Computed values

lanthanum scandium iridium antimonide (La₂ScIr₄Sb₃) [C222] was studied in r2SCAN-L, where its density of states within about 0.4 eV of the Fermi energy equals 0.632 states/eV per atom.

Within GGA-PBEsol, S substituting for P (site 1 of 2) in LiUFe4P4 [Cmmm] (8.33% S) is found to have a density of states within about 0.4 eV of the Fermi energy of 0.897 states/eV per atom.

L12 Fe₃Ge was studied in GGA-PBEsol, where its density of states within about 0.4 eV of the Fermi energy equals 0.919 states/eV per atom, its spin polarization ratio near the Fermi energy equals -51.67 % and its maximum spin magnetic moment on a single atom equals 2.144 μ_B. Experiment gives Fe3Ge (Pm-3m) an ordered moment of 2.2 μB (for Fe, by magnetisation measurements).

Within GGA-PBEsol, Ti₃Ag₂ intermetallic [I4/mmm] is found to have a density of states within about 0.4 eV of the Fermi energy of 1.096 states/eV per atom.

ordered W₁.₅Mo₁.₅CrN₄ [P3m1] was studied in LDA, where its density of states within about 0.4 eV of the Fermi energy equals 0.523 states/eV per atom.

A neutral Ti interstitial in NbTi3O8 [Pmm2] (24-atom cell) was studied in HSE06, where its density of states within about 0.4 eV of the Fermi energy equals 0.340 states/eV per atom.

Sc₄GeN₃ [P6₃/mmc] was studied in GAM, where its density of states within about 0.4 eV of the Fermi energy equals 0.192 states/eV per atom.

Within vdW-DF2, barium iridium germanide (BaIrGe) [P2₁3] is found to have a density of states within about 0.4 eV of the Fermi energy of 0.621 states/eV per atom.

Neutral palladium on the zirconium site (Pd_Zr) in Zr₆PtPd intermetallic [Pm3̄] (supercell size: 32 atoms) was studied in r2SCAN+rVV10, where its density of states within about 0.4 eV of the Fermi energy equals 0.972 states/eV per atom.

A cobalt atom occupying a nickel lattice site (Co_Ni) in titanium nickel sulfide (Ti₃NiS₆) [P3̄1c] (1 in every 4 substituted) was studied in GFN1-xTB (tight binding), where its density of states within about 0.4 eV of the Fermi energy equals 1.906 states/eV per atom.

Ge substituting for Al (site 1 of 3) in RuCu4Al10 [I4/mmm] (1 in 20) was studied in HISS, where its density of states within about 0.4 eV of the Fermi energy equals 0.267 states/eV per atom.

Within HISS, a neutral oxygen interstitial (Oᵢ) in barium tungsten oxide (BaW₄O₁₂) [Im3̄m] (supercell size: 34 atoms) is found to have a density of states within about 0.4 eV of the Fermi energy of 0.270 states/eV per atom.